Simulation summary

CdI2-type PtSe2, under biaxial strain of -1% in the (0001) plane
functional: optB88-vdW
remark: doubtful: it relaxed to a cell whose proportions differ from the given one's by over 8%; without LO-TO splitting
highest zone-center phonon: 219 cm-1

SnTiCaBaO6 (space group I-4, tetragonal)
functional: MACE-MPA-0+D3(BJ) (machine-learned potential)
remark: without LO-TO splitting
highest zone-center phonon: 752 cm-1

Hg2ZnSTe2 (space group P3m1, trigonal)
functional: Stillinger-Weber (force field)
remark: without LO-TO splitting
highest zone-center phonon: 391 cm-1

beta-CsCl
functional: PBE
remark: without LO-TO splitting
highest zone-center phonon: 87 cm-1
experiment: CsCl (Pm-3m): highest zone-centre phonon 101 cm⁻¹ (film, far-infrared transmission)